Computed values

At the Stillinger-Weber (force field) level, Hg3S2Te in P3m1, trigonal (lattice parameters set to Cd3S2Te values) shows a second-order elastic constant C44 of 17.69 GPa, an isotropic Poisson ratio (VRH) of 0.357, a longitudinal sound velocity v_l (polycrystalline) of 3.154 km s⁻¹, a speed of sound (shear waves, polycrystal) of 1.487 km s⁻¹ and a Debye temperature (elastic) of 164.8 K. At the SevenNet-l3i5 (machine-learned potential) level, CuGaO2 (copper gallium oxide) in P3m1, trigonal (remark: without LO-TO splitting) shows a highest optical phonon frequency at Γ of 614 cm⁻¹. In the lab, CuGaO2 (rhombohedral delafossite, R-3m) shows a highest zone-centre phonon of 729 cm⁻¹ (Raman spectroscopy). According to PBEsol, Lu2Zr2O7 pyrochlore has a second-order elastic constant C44 of 83.07 GPa, an isotropic Poisson ratio (VRH) of 0.280, a longitudinal sound velocity v_l (polycrystalline) of 6.244 km s⁻¹, a speed of sound (shear waves, polycrystal) of 3.451 km s⁻¹ and a Debye temperature (elastic) of 492.1 K. According to PBEsol, hafnium tungsten sulfide (Hf9W4S) in P63/mmc, hexagonal has an average volume per atom of 19.3 Å³/atom. According to PBE, W6Cr7 in R-3m has an average volume per atom of 13.7 Å³/atom. According to LDA, Ge3Si3C in Cm, monoclinic (uniaxial strain ε = -1% along [001]) has an electronic DOS in a window of about ±0.4 eV centered on the Fermi energy of 0.068 states/eV per atom. At the PBE level, silver copper iodide (Ag3CuI4) in P-43m, cubic (+1.6% (110) biaxial strain) shows a CBM effective mass of 0.17 m₀. According to PBEsol, SbAl5PAs5 in Cm, monoclinic has a calculated smallest direct gap of 0.768 eV. According to PBEsol, ordered Hf0.75Ti0.25O2 in Immm, orthorhombic (uniaxial strain ε = +3% along [100]) has a directionally averaged hole effective mass (harmonic mean) of 1.885 m₀ and an axial stress under uniaxial loading (tensile positive) of 10.85 GPa. At the MACE-MPA-0 (machine-learned potential) level, HfSnO4 in P-4m2 shows a lowest zone-center optical phonon frequency (negative if imaginary) of -52.55 cm⁻¹. At the LDA level, galena (lead(II) sulfide) in Fm-3m, cubic (remark: without LO-TO splitting) shows a highest optical phonon frequency at Γ of 83 cm⁻¹. In experiments on PbS (Fm-3m), the highest zone-centre phonon is 65 cm⁻¹ (at 300 K). According to r²SCAN, intermetallic CaGa2 in Fd-3m, cubic has an average volume per atom of 20.4 Å³/atom. At the PBEsol level, α-VSO5 in P4/n, tetragonal (FM) shows a total magnetic moment per atom of 0.14 μ_B/atom. According to vdW-DF-C09, BaMnAsCl in Cm, monoclinic (under biaxial strain of +3.6% in the (001) plane, other dimensions fixed) has a calculated band gap of 0.77 eV. At the PBE0@PBE level, RbSbF6 (rubidium hexafluoroantimonate) in R-3, rhombohedral (+2.4% (10-10) biaxial strain) shows a calculated smallest direct gap of 8.242 eV. According to HSE06@PBE, ordered Mg0.5Zn0.5O in Cm, monoclinic (+2% (010) biaxial strain) has a calculated smallest direct gap of 3.422 eV. Experimentally, Mg0.5Zn0.5O (alloy, P63mc) has a band gap of 4.5 eV (film).